We ran r2SCAN+rVV10 on Cu2GeS3 (Imm2) (-1.2% uniaxial strain along [001]) and found that its calculated energy gap is 0.00 eV. As measured, unstrained Cu2GeS3 (Cc) has a band gap of 1.59 eV (exciton photoluminescence). We ran MACE-MPA-0 (machine-learned potential) on Hf2CoPdGe2 (P3m1) and found that its elastic stiffness coefficient c44 is 72.37 GPa, its Poisson's ratio (Voigt–Reuss–Hill average) is 0.311, its polycrystalline longitudinal elastic wave velocity vl is 4.452 km s⁻¹, its speed of sound (shear waves, polycrystal) is 2.332 km s⁻¹ and its Debye temperature from elastic constants is 304.7 K. When AuInSTe (Cc) is calculated with MACE-MPA-0 (machine-learned potential), the volume is 31.5 Å³/atom. We ran hybrid DFT (HSE06) on TiTa2Ge2Si4 (C222) and found that its calculated energy gap is 0.00 eV. We ran DFT (PBEsol) on LuScGe2O7 (C2) (remark: without LO-TO splitting) and found that its highest phonon wavenumber at q = 0 (without LO–TO splitting) is 910 cm⁻¹. We ran hybrid DFT (HSE06) on Ca2RhAgN (P4/mmm) and found that its elastic stiffness coefficient c33 is 316.9 GPa, its elastic stiffness coefficient c44 is 32.48 GPa, its Poisson's ratio (Voigt–Reuss–Hill average) is 0.268, its polycrystalline longitudinal elastic wave velocity vl is 5.091 km s⁻¹, its speed of sound (shear waves, polycrystal) is 2.869 km s⁻¹ and its Debye temperature from elastic constants is 353.8 K. When Rb2TlI3 (Immm) is calculated with evGW0@r2SCAN, the calculated energy gap is 5.67 eV. When MgO2 (Cmcm) is calculated with hybrid DFT (HSE06), the volume is 10.2 Å³/atom. We ran MACE-MPA-0 (machine-learned potential) on TiTaW2Si2 (Fmm2) and found that its formation enthalpy is -0.50 eV atom⁻¹. When Sc2AlN3 (I4/mmm) (+1.5% [001] uniaxial strain) is calculated with DFT (PBEsol), the lowest ω_opt(Γ) (< 0 if imaginary) is 153.1 cm⁻¹. We ran DFT (PBEsol) on AgIr7 (P4/mmm) and found that its formation enthalpy is 0.11 eV atom⁻¹. When SrAgSn (Imm2) is calculated with PET-OMAD-S (machine-learned potential), the lowest ω_opt(Γ) (< 0 if imaginary) is 48.29 cm⁻¹. When CsAuC2 (P4/mmm) is calculated with rev-vdW-DF2, the volume is 29.7 Å³/atom. We ran DFT (PBEsol) on Er2AsO2 (I4/mmm) and found that its calculated density is 8.516 g/cm^3, its nearest-neighbor distance averaged over all atoms is 2.401 angstrom, its lattice parameter a is 3.688 angstrom, its c-axis lattice parameter is 12.65 angstrom and its mean Er-site bond distance (CN = 4) is 2.179 angstrom. We ran DFT (r2SCAN) on Ca4Si2Se7S (Pm) (+0.8% biaxial strain in the (100) plane) and found that its lattice parameter a is 6.182 angstrom, its unit cell dimension b is 9.994 angstrom, its c-axis lattice parameter is 6.286 angstrom, its calculated density is 3.673 g/cm^3, its nearest-neighbor distance averaged over all atoms is 2.417 angstrom and its shortest Se–X distance (X in the first shell) is 2.268 angstrom. We ran CHGNet 0.3.0 (machine-learned potential) on FeP (I41md) and found that its volume is 11.4 Å³/atom. In experiments on FeP (Pna21), the volume is 11.65 Å³/atom (diffraction). We ran DFT (PBEsol) on KBrCl2 (R-3m) and found that its lowest ω_opt(Γ) (< 0 if imaginary) is 55.58 cm⁻¹, its mean electronic dielectric constant ε∞ is 3.435, its long-wavelength index of refraction (isotropic average) is 1.853 and its refractive index difference ne − no is 0.619. We ran r2SCAN+rVV10+SOC on HfZrSnS6 (Cm) and found that its volume is 22.9 Å³/atom. We ran r2SCAN+rVV10 on GeFBr (Pmn21) and found that its lattice parameter a is 3.871 angstrom, its unit cell dimension b is 7.889 angstrom, its c-axis lattice parameter is 4.234 angstrom, its calculated density is 4.406 g/cm^3, its nearest-neighbor distance averaged over all atoms is 2.116 angstrom and its average distance from Br to its 2 nearest neighbors is 2.658 angstrom. When Hf2RuPd (Fm-3m) is calculated with DFT (r2SCAN) (remark: without LO-TO splitting), the highest phonon wavenumber at q = 0 (without LO–TO splitting) is 156 cm⁻¹. We ran DFT (PBEsol) on GaSc3AlN5 (P1) and found that its formation enthalpy is -1.36 eV atom⁻¹. When PtAg3Zn4 (P4/mmm) is calculated with hybrid DFT (HSE06) (remark: doubtful: it includes the strain energy of another functional's geometry), the formation enthalpy is -0.22 eV atom⁻¹. When K2Li4BiAs (Pmm2) is calculated with MACE-MPA-0+D3(BJ) (machine-learned potential), the modulus of rigidity (Hill average) is 13.55 GPa, the E_Hill is 33.95 GPa, the largest normal-mode wavenumber at the simulation cell's Brillouin-zone center is 421.5 cm⁻¹, the E_mix (ref. KLi2As and KLi2Bi, both Pmmn) is 12.10 meV atom⁻¹, the Poisson's ratio (Voigt–Reuss–Hill average) is 0.253 and the polycrystalline longitudinal elastic wave velocity vl is 3.528 km s⁻¹. When Mo2SSeTe2 (P3m1) is calculated with r2SCAN+D3(BJ), the formation enthalpy is -0.55 eV atom⁻¹.